DFT results

crystal, space group, case, lab value, method, V/N [Å³/atom]
Ba2ZrTiO6, Pmm2, -, -, GGA-PBE, 14.3
zinc-blende InSb, "F-43m, no. 216", -, volume = 33.85 Å³/atom (diffraction), r2SCAN+rVV10, 34.8
HfPdGe₂Si₂, "C2, no. 5", external pressure of 5 GPa, -, DFT-LDA, 15.1
GeBi₂Se₂Te₂, "I-4m2, no. 119", -, -, GGA-PBEsol, 29.1
TaNbCo6, P4/mmm, +1.6% biaxial strain in the (001) plane, -, MACE-MPA-0 (machine-learned potential), 12.3
In₂NAs, "R3m, no. 160", (0001)-plane biaxial strain: -3%, -, GGA-PBE, 21.4
Si₄GeSn₃, "P2, no. 3", uniaxial [010] strain of +2%, -, PET-MAD-S 1.6 (machine-learned potential), 25.8
KLaSiS4, P21/m, -0.5% uniaxial strain along [100], -, r²SCAN, 26.0
CuAgBr₂, "P-4m2, no. 115", -, -, SevenNet-0+D3(BJ) (machine-learned potential), 25.6
C15 ZrZn2, Fd-3m, -, volume = 16.86 Å³/atom (diffraction), PET-OMat-S (machine-learned potential), 17.0
MgZnO₂, "P3m1, no. 156", -, -, vdW-DF-C09, 12.0
Ni3Au3InSn, Pmm2, -, -, GGA-PBEsol, 16.6